CuNiRh$_4$ [P3m1]; r²SCAN; atomic volume 13.2 Å3/atom
gamma-magnesium dihydride, [010] axis strained uniaxially by +1.6%; MACE-MPA-0 (machine-learned potential); atomic volume 10.2 Å3/atom [experiment: unstrained MgH2 (P42/mnm): volume = 10.27 Å³/atom (diffraction)]
Pb2CdBr6 [P-31m], -0.5% uniaxial strain along [11-20]; r2SCAN+rVV10; atomic volume 33.4 Å3/atom
HgSr$_2$AsSb [Cmc2$_1$], ε$_{biax}$ = +1% in the (001) plane; PBEsol; atomic volume 30.6 Å3/atom
gallium sesquioxide (Ga$_2$O$_3$) [Pnma]; PBEsol (remark: doubtful: a label or description may not fit the structure that was computed); atomic volume 11.8 Å3/atom [experiment: Ga2O3 (C2/m): volume = 10.44 Å³/atom (273 K, diffraction)]
TaV2Ge2 [P4/mbm], -1% uniaxial strain along [100]; MACE-MPA-0 (machine-learned potential); atomic volume 14.7 Å3/atom
C38H22 [P21/c], at 2 GPa; PET-OMat-S+D3(BJ) (machine-learned potential); atomic volume 9.1 Å3/atom [experiment: C38H22 (P21/c) at ambient pressure: volume = 10.64 Å³/atom (173 K, diffraction)]
CsPdBr3 [P63/mmc]; MACE-MPA-0 (machine-learned potential); atomic volume 33.4 Å3/atom
Pt2Cu3Au3 [P2/m], P2/m order with 67% unlike pairs; SevenNet-0 (machine-learned potential); atomic volume 15.3 Å3/atom
TiPt9Cu2 [P4/mmm]; EAM (force field); atomic volume 14.4 Å3/atom
VZrHf$_4$N$_4$ [Cm]; HSE06; atomic volume 13.3 Å3/atom
C$_8$H$_{18}$N$_2$O$_4$ [C2/m]; HSE06+D3(BJ); atomic volume 8.2 Å3/atom [experiment: volume = 8.38 Å³/atom (298 K, diffraction)]